| crystal | space group | case | functional | remark | calculated lowest direct band-gap energy E_dir [eV] | measured |
|---|---|---|---|---|---|---|
| PbZrO3 | Amm2 | -3% biaxial strain in the (001) plane, other dimensions held | vdW-DF | - | 3.065 | - |
| Al3AsSb2 | Imm2 | - | PBE0@PBE | - | 2.368 | - |
| MgAg2SiSe4 | I-4 | - | LDA | - | 0.930 | - |
| HfGeSiSe6 | P2 | - | SCAN | - | 0.948 | - |
| CdLa2S4 | Fd-3m | - | PBE | - | 1.143 | CdLa2S4 (alloy, I-43d): band gap = 2.6 eV (300 K, optical) |
| CrWO6 | P4mm | cell parameters taken from WMoO6 | revTPSS | doubtful: the gap is so narrow that the bands may be crossed or inverted | 0.055 | - |
| potassium niobate (KNbO3) | Amm2 | -1% isotropic strain within the (100) plane | HSE06@PBE | - | 4.430 | - |
| HfSn3O8 | Fmm2 | at 3 GPa | HSE06@PBE | - | 4.595 | - |